Computed values

According to r2SCAN, TiC2 (P6/mmm) has a volume of 7.9 Å³ per atom. At the PET-OMAD-S (machine-learned potential) level, PdLi (P-6m2) shows a volume of 13.5 Å³ per atom. In the lab, it shows a volume of 13.70 Å³/atom (diffraction). According to vdW-DF-C09, titanium monosilicide (Fm-3m) has a volume of 16.2 Å³ per atom. According to LDA, InBNP (R3m) has a volume of 13.4 Å³ per atom.